rhombohedral Ga₇As₆Sb (No. 160), under biaxial strain of +1% in the (0001) plane; PBEsol; energy difference ΔE with respect to the unstrained lattice: 1.947 meV/atom; mean biaxial stress (tension positive): 1.432 GPa
orthorhombic GaAl₄As₄Sb (No. 44), under biaxial strain of +1.5% in the (001) plane; HSE06; V/N: 24.4 Å³/atom
orthorhombic Zn₅Ir₆Al (No. 71); r2SCAN; cell parameter a: 4.240 Å; unit-cell edge length b: 6.008 Å; cell length c: 12.72 Å; mass per unit volume: 15.45 g/cm^3; mean nearest-neighbor separation: 2.586 Å; d_min(Ir–first shell): 2.576 Å
Eu2Zn2GeSn (P-6m2); HSE06 (remark: doubtful: it relaxed to a cell whose proportions differ from the given one's by over 8%); theoretical energy gap: 0.00 eV
monoclinic Ti₁₇O₄₇ (No. 10); PBEsol; average DOS within approximately ±0.4 eV of the Fermi level: 0.489 states/eV per atom; spin polarization around the Fermi energy: -73.78 %; maximum site-projected spin moment: 0.903 Bohr magnetons
trigonal Rb₂Ge₂PAs (No. 156); r2SCAN; V/N: 28.0 Å³/atom
Cu2Ga2Sn (P-3m1); PET-OMat-S (machine-learned potential); bulk modulus K: 67 GPa
rhombohedral IrGa (No. 166); SCAN (remark: doubtful: it includes the strain energy of another functional's geometry); formation energy: -0.24 eV/atom [experiment: IrGa (Pm-3m): formation enthalpy = -86.6 kJ/mol (298 K, direct synthesis calorimetry)]
rhombohedral InB₆As₇ (No. 146); PBEsol; theoretical E_g^dir: 2.019 eV
monoclinic lithium ruthenate (No. 12); MACE-MPA-0 (machine-learned potential) (remark: doubtful: it relaxed to a cell whose proportions differ from the given one's by over 8%); relative energy vs. Immm ordering: -18.30 meV/atom
tetragonal Ba₂Cu₄Sn₃Bi (No. 115), under biaxial strain of +2% in the (100) plane; r2SCAN+SOC (remark: doubtful); average DOS within approximately ±0.2 eV of the Fermi level: 0.507 states/eV per atom
InGa4P2N2Sb (Cm), at 5 GPa; mBEEF; average DOS within approximately ±0.2 eV of the Fermi level: 0.103 states/eV per atom
monoclinic PbVO₃ (No. 11), antiferromagnetic order between adjacent (010) planes; PBEsol; maximum site-projected spin moment: 0.697 Bohr magnetons; energy relative to the ferromagnetically initialized configuration: 20.46 meV per V atom
BP (P63/mmc), +1.5% biaxial strain in the (0001) plane; GFN1-xTB (tight binding); energy difference ΔE with respect to the unstrained lattice: 12.10 meV/atom; mean biaxial stress (tension positive): 7.290 GPa
tetragonal Fe₄Ir₂GaSi (No. 115); PET-OMat-S (machine-learned potential); V/N: 12.7 Å³/atom
ScMnPb (P4/nmm), on the lattice of ScMnGe; PBEsol; average DOS within approximately ±0.2 eV of the Fermi level: 0.627 states/eV per atom; spin polarization around the Fermi energy: -21.29 %; maximum site-projected spin moment: 2.109 Bohr magnetons; local orbital moment on the most magnetic species: 0.021 Bohr magnetons
trigonal Zr₂₇O₄₉ (No. 156), under biaxial strain of +0.8% in the (112̄0) plane; HSE12; theoretical energy gap: 0.67 eV
trigonal AcRuCoO₆ (No. 149); r2SCAN; V/N: 13.1 Å³/atom
monoclinic CoAl₂Si₂ (No. 12); HSE06; average DOS within approximately ±0.2 eV of the Fermi level: 0.214 states/eV per atom
triclinic Ti₂Co₃NiSiGe₃ (No. 1), uniaxial strain ∥ [100]: +2%, transverse dimensions constant; r2SCAN+SOC; average DOS within approximately ±0.2 eV of the Fermi level: 0.728 states/eV per atom
rhombohedral Ti₂V₂C₃ (No. 160); optB86b-vdW; average DOS within approximately ±0.2 eV of the Fermi level: 0.505 states/eV per atom
Rh3Au5 (I-4m2); RPA@r2SCAN (remark: doubtful: it includes the strain energy of another functional's geometry); formation energy: 0.17 eV/atom
tetragonal LaNi₄Al₂ (No. 139); BEEF-vdW; average DOS within approximately ±0.2 eV of the Fermi level: 0.630 states/eV per atom
monoclinic La₃Al₂In₄ (No. 12); r2SCAN; formation energy: -0.60 eV/atom
Pd3CoPtNi5 (Pm), -1.5% biaxial strain in the (001) plane; BEEF-vdW; average DOS within approximately ±0.2 eV of the Fermi level: 1.341 states/eV per atom; spin polarization around the Fermi energy: -68.75 %; maximum site-projected spin moment: 1.865 Bohr magnetons
AlV3C2N2 (P-6m2); PBEsol; net magnetic moment μ: 0.06 μB/atom
tetragonal MnCo₅P (No. 123); MACE-MPA-0 (machine-learned potential); V/N: 11.2 Å³/atom
orthorhombic Y₄AsSb₂Se (No. 74), ordering with Imma symmetry, 62% of pairs unlike; r2SCAN; formation energy: -1.67 eV/atom
triclinic C₁₁H₁₅CuCl₂N₂O₂ (No. 1), constrained to the C₁₁H₁₅AuCl₂N₂O₂ lattice; PBEsol0; theoretical energy gap: 2.19 eV
PdN2F14 (I4/m); DD-RSH-CAM; theoretical energy gap: 9.64 eV
trigonal ScSiSe₃ (No. 162); r2SCAN+D3(BJ) (remark: doubtful); CBM effective mass: 0.93 m0
monoclinic Hf₁₀PdPt (No. 12); r2SCAN+SOC; formation energy: -0.23 eV/atom